First-principles data

InTiF4 (Cmc21) | r2SCAN+U | maximum on-site magnetic moment 0.70 μ_B | net magnetization 0.00 T | lowest energy among non-FM spin configurations, referenced to FM -11 meV per magnetic atom
Pd5As3 (Amm2) | r2SCAN+rVV10 | theoretical E_gap 0.00 eV [experimental value: Pd5As3 (phase not stated): band gap = 0 eV (a metal, no gap)]
In2N (P3m1) | DFT-r2SCAN | volume 19.6 Å³ per atom
BaMnSbSe4 (P4/nbm, no. 125) | DFT-r2SCAN | formation energy from the elements -1.01 eV per atom
CuBS2 (I-42d) | the RPA on formation and cohesion (on r2SCAN's orbitals) | compound formation energy from RPA total energies -0.49 eV per atom | cohesive energy in the random-phase approximation 4.07 eV per atom
MnFe3O2(PO4)2 (C2, no. 5) | r2SCAN+U | ρ 4.06 g cm⁻³ | formation energy ΔEcp relative to the most competing phases 23 meV per atom
pyrite-type GeO2 | DFT-r2SCAN | bulk modulus 281 GPa [experimental value: GeO2 (amorphous): bulk modulus = 23.9 GPa]
Te2S5 (P4_2/nmc, no. 137) | r2SCAN+rVV10 | formation energy from the elements 0.33 eV per atom
MgGeO3 (P2_1/m, no. 11) | DFT-r2SCAN | volume 12.0 Å³ per atom [experimental value: MgGeO3 (C2/c): volume = 10.88 Å³/atom (293 K, diffraction)]
VNiC (Pmma, no. 51) | DFT-r2SCAN | ρ 7.08 g cm⁻³ | formation energy ΔEcp relative to the most competing phases 69 meV per atom | cohesion energy 5.98 eV per atom | density of states at the Fermi level 0.84 per eV per atom
YAlAs2 (I4_1/amd, no. 141) | r2SCAN+rVV10 | ρ 5.07 g cm⁻³ | formation energy ΔEcp relative to the most competing phases 307 meV per atom | cohesion energy 4.46 eV per atom | density of states at the Fermi level 0.03 per eV per atom
V2O5 (P2_1/m, no. 11) | r2SCAN+U+rVV10 | rigidity modulus 24 GPa | Young's modulus of elasticity 61 GPa
TiO2 (P-31m), no spin | r2SCAN+U | ρ 4.32 g cm⁻³ [experimental value: TiO2 (tetragonal 4/mmm): density = 4250 kg/m³, or 4.25 g/cm³ (single crystal)]
PbSnS3 (Pnma, no. 62), (001)-oriented surface | r2SCAN+rVV10 | surface energy σ 0.31 J/m^2
BeAl2O4 (Fd-3m, no. 227), compare: structure | LDA against the same structure relaxed again | E − E_ref (LDA, ref: lower-energy structure in the trial report) 53 meV per atom
K2RuO2 (I4/mmm) | DFT-r2SCAN | ρ 3.22 g cm⁻³ | cohesion energy 3.73 eV per atom | density of states at the Fermi level 0.233 per eV per atom